Relaxed structures from a DFT study of Sb on Ge's site in GeO2 (P3121)

They can include metastable forms and reference structures, such as a clean host or a free molecule. Learned potentials proposed many of the starting structures, and made any amorphous part.

A periodic cell (Ge23O48Sb, atomic moments summing to 0.8 μB), relaxed in r2SCAN with forces of up to 0.25 eV/Å left:
72
Lattice="-4.9875 -8.6387 0 -9.9751 0 0 0 0 -11.3487" pbc="T T T"
Ge -8.596 -6.252 -11.339
Ge -11.084 -2.015 -11.308
O -4.334 -4.475 -10.979
O -6.739 -0.292 -10.927
O -9.212 -4.69 -10.812
O -1.682 -0.422 -10.829
O -13.923 -6.971 -9.978
O -8.753 -7.326 -9.947
O -11.333 -3.105 -9.936
O -6.269 -2.848 -9.912
Sb -12.981 -8.635 -9.452
Ge -5.271 -4.238 -9.489
Ge -2.713 -0.004 -9.457
Ge -10.263 -4.41 -9.417
O -11.257 -5.801 -8.99
O -6.353 -5.529 -8.967
O -3.761 -1.322 -8.959
O -8.914 -1.671 -8.941
O -6.647 -8.229 -8.102
O -4.215 -3.96 -8.099
O -11.72 -8.361 -7.98
O -9.321 -4.164 -7.933
Ge -6.093 -6.633 -7.608
Ge -3.599 -2.399 -7.57
Ge -11.056 -6.785 -7.53
Ge -8.651 -2.599 -7.459
O -4.415 -6.911 -7.129
O -1.93 -2.629 -7.061
O -9.383 -7.019 -7.035
O -6.956 -2.758 -7.012
O -11.891 -6.028 -6.166
O -6.903 -6.008 -6.167
O -4.454 -1.716 -6.183
O -9.413 -1.774 -6.093
Ge -13.571 -6.26 -5.697
Ge -8.572 -6.255 -5.663
Ge -6.117 -1.965 -5.671
Ge -1.13 -1.949 -5.64
O -9.195 -4.68 -5.167
O -4.23 -4.694 -5.197
O -6.742 -0.394 -5.178
O -1.754 -0.369 -5.19
O -13.797 -7.342 -4.319
O -8.767 -7.294 -4.245
O -11.301 -3.012 -4.244
O -6.264 -2.98 -4.233
Ge -10.227 -4.326 -3.773
Ge -5.234 -4.332 -3.788
Ge -7.757 -0.012 -3.783
Ge -2.76 -0.009 -3.782
O -11.255 -5.679 -3.326
O -6.313 -5.643 -3.322
O -3.773 -1.366 -3.318
O -8.795 -1.335 -3.256
O -11.748 -8.26 -2.375
O -6.742 -8.286 -2.373
O -9.232 -3.966 -2.355
O -4.206 -3.978 -2.391
Ge -11.111 -6.693 -1.889
Ge -6.126 -6.703 -1.922
Ge -8.584 -2.403 -1.864
Ge -3.59 -2.401 -1.895
O -4.433 -6.87 -1.471
O -9.447 -6.946 -1.375
O -1.923 -2.657 -1.388
O -6.908 -2.639 -1.386
O -6.927 -6.023 -0.501
O -11.945 -5.902 -0.54
O -4.41 -1.625 -0.536
O -9.407 -1.733 -0.443
Ge -3.67 -6.042 -0.11
Ge -6.077 -1.869 -0.026
